DFT results

tetragonal BaMoO<sub>4</sub> by PBEsol, at 300 K with vibrations, on the crystal relaxed again in that -> volume 16.6 Å³ per atom; vs expt.: volume = 16.67 Å³/atom (298 K, diffraction)
K4Nb6O17 in Pna21 by revPBE+D3 -> volume 15.7 Å³ per atom; vs expt.: volume = 15.55 Å³/atom (diffraction)